Crystal; Symmetry; Case; Functional; Remark; Result; expt.
Mn3Ga9Si; P63/mmc; -; DFT (r2SCAN); -; "largest atomic moment 2.75 μB; magnetisation 0.00 T; size of the spin polarisation at Fermi level 0.00 %; lead of parallel spins over the best other order -72 meV per magnetic atom"; -
Ti3SiO; Cmcm, No. 63; (010) face; DFT (r2SCAN); -; work function 3.76 eV; -
YAlGe; Cmcm; -; DFT (r2SCAN); -; mean energy of a set of vacancies 1.63 eV; -
YCoNi intermetallic; Imma, No. 74; (011) face; DFT (r2SCAN); -; adsorption energy of H by r2SCAN -0.97 eV; -
potassium magnesium telluride (K2MgTe2); Ibam, No. 72; spin polarisation off; DFT (r2SCAN); -; formation energy -1.25 eV/atom; -
magnesium titanium oxide (MgTi11O20); Cm, No. 8; -; r2SCAN+U; -; "density 3.84 g/cm³; energy above competing phases -2 meV/atom"; -
zinc oxide (ZnO); -; -; a search for hops corrected in HSE06 (with a learned potential, which alone relaxed some or all structures); -; migration barrier for interstitial Cu along the easiest path, by HSE06 0.344 eV; -
thorium digermanide (ThGe2); Cmmm, No. 65; -; DFT (r2SCAN); -; volume 23.5 Å³/atom; -
Hf2GaSb3; P-4m2; wavelength: 633, thickness: 10; r2SCAN+rVV10, for the best-conducting or the mean polarisation; above a zero of ε1 at 1.41 eV that is too damped to count; energy of the lowest plasmon for the best-conducting or the mean polarisation 17.16 eV; -
scheelite hafnium germanate; -; carriers: electrons; HSE06 with spin-orbit coupling where it matters, at 300 K; -; density-of-states mass of the electrons in HSE06 2.44 mₑ; -
DyTl3 intermetallic; Pm-3m, No. 221; -; DFT (r2SCAN); -; "density 12.27 g/cm³; energy above competing phases -22 meV/atom; states at Fermi level 0.47 per eV per atom"; -
ReY8Si7O28; P1, No. 1; -; DFT (r2SCAN); the magnetic order is undecided; magnetic moment 0.02 μB/atom; -
calcium titanium ruthenium nitride (Ca32Ti7RuN32); P1, No. 1; -; r2SCANh; -; calculated band gap 1.11 eV; -
CsAu2Bi2 intermetallic; P2_1/m, No. 11; (013) face; r2SCAN+rVV10; -; work function 3.46 eV; -
tetragonal germanium disulfide; I-42d, No. 122; -; r2SCAN+rVV10; -; formation energy -0.40 eV/atom; GeS2 (P21/c): formation enthalpy -125 kJ/mol (at 298 K, by fluorine bomb calorimetry)
Ba8SrAg6 intermetallic; R-3, No. 148; -; DFT (r2SCAN); the magnetic order is undecided; "largest atomic moment 0.03 μB; magnetisation 0.02 T; size of the spin polarisation at Fermi level 6 %"; -
Sn3HgSbP; P2_1/m, No. 11; (10-1) face; r2SCAN+rVV10; -; surface energy 0.43 J/m2; -
Al15Ga32AsO72; P3, No. 143; -; hybrid DFT (HSE06); -; calculated band gap with spin-orbit coupling 3.29 eV; -
CdMg2TeSe2; Imm2, No. 44; (100) face, slab: large; the study of adsorption in HSE06 (starting from r2SCAN+rVV10's structures); -; adsorption energy of CO by HSE06 -0.39 eV; -
indium aluminum nitride (In2AlN3); Cmc2_1, No. 36; (100) face; r2SCAN+rVV10; -; ionization potential 5.35 eV; -
PrSbO4; P2_1/c, No. 14; -; hybrid DFT (HSE06); 4f levels left out; calculated least direct gap 4.16 eV; -
titanium tin oxide (Ti2SnO6); P-31m, No. 162; Co atom occupying a Ti lattice site; r2SCAN, against HSE06's band edges; -; "defect's donor level, below the conduction-band bottom 2.63 eV; defect's acceptor level, above the valence-band top 1.48 eV; defect's deepest level, from the nearer band edge 1.48 eV"; -
Tl2ZrB2O6; R-3m, No. 166; -; DFT (r2SCAN); -; volume 14.4 Å³/atom; -
nickel palladium silicide (Ni7PdSi8); P-1, No. 2; (02-1) face, spin polarisation off; DFT (r2SCAN); -; work function 4.93 eV; -
SrCa(O2)2; C2; (10-1) surface; the study of adsorption in HSE06 (starting from r2SCAN's structures); -; adsorption energy of F by HSE06 0.70 eV; -
G-phase Ni16Mg6Si7; -; -; r2SCAN+rVV10; -; formation energy -0.53 eV/atom; -
B82-AlZr2; -; (11-24) face; DFT (r2SCAN); -; surface energy 1.90 J/m2; -
Sc4Ni3Rh intermetallic; Pmmm, No. 47; -; DFT (r2SCAN); -; magnetic moment 0.00 μB/atom; -
Cu3TeS3Cl; R3m; -; the study of doping limits (r2SCAN, against HSE06's band edges); -; "n-type doping limit below the conduction-band bottom 1.02 eV; p-type doping limit above the valence-band top -0.06 eV"; -
Zr5W intermetallic; P-6m2, No. 187; -; r2SCAN+rVV10; -; formation energy 0.24 eV/atom; -
ZnBaAsF; P4/nmm, No. 129; (100) face; r2SCAN+rVV10; -; surface energy 0.79 J/m2; -
CdSe2O5; C2/c; -; DFT (r2SCAN); -; "density 4.79 g/cm³; energy above competing phases -9 meV/atom; cohesive energy 3.50 eV/atom"; -